DFT results

formula & space group & system & theory & remark & V/N [Å3/atom] & experiment \\
\hline
Mo$_5$W & P2/m & - & PET-OMAD-S (machine-learned potential) & - & 15.4 & - \\
FeMnNi$_6$ & P4/mmm & +1% (001) biaxial strain & DFT (PBE) & - & 11.5 & - \\
C$_3$Si$_2$Sn & Imm2 & - & PET-MAD-S 1.6 (machine-learned potential) & - & 12.1 & - \\
In₄Te₂SeS & P3m1 & +3% (0001) biaxial strain & PET-MAD-S 1.6+D3(BJ) (machine-learned potential) & - & 32.8 & - \\
N$_2$RuTa & P$\bar{6}$ & - & MACE-MPA-0 (machine-learned potential) & - & 10.8 & - \\
fcc copper & - & - & DFT-LDA & - & 10.9 & volume 11.58 Å³/atom (diffraction) \\
IrRu & R$\bar{3}$m & - & DFT (PBEsol) & - & 13.7 & - \\
cesium hexafluoroniobate(V) & R$\bar{3}$ & -0.5% [0001] uniaxial strain & MACE-MPA-0 (machine-learned potential) & doubtful & 21.0 & unstrained CsNbF6 (R-3): volume 18.22 Å³/atom (diffraction) \\
BaHgPb & C2/m & - & r2SCAN meta-GGA & - & 33.4 & - \\
Pt2NCl & P-4m2 & - & r2SCAN meta-GGA & - & 15.5 & - \\
MgCdHfGeO6 & R3 & - & SevenNet-0 (machine-learned potential) & - & 11.4 & - \\
O$_6$Si$_2$Ti & C222 & pressure: 4 GPa & MACE-MPA-0 (machine-learned potential) & - & 15.4 & - \\
CoCu3 & P-6m2 & - & DFT (PBEsol) & - & 11.1 & - \\
Nowotny–Juza lithium zinc arsenide & - & - & SevenNet-l3i5 (machine-learned potential) & - & 17.8 & - \\
silicon(IV) oxide & P6$_2$22 & - & AM05 & - & 13.8 & volume 13.23 Å³/atom (diffraction) \\
BNT & Cmm2 & pressure: 4 GPa & SevenNet-0+D3(BJ) (machine-learned potential) & - & 11.8 & - \\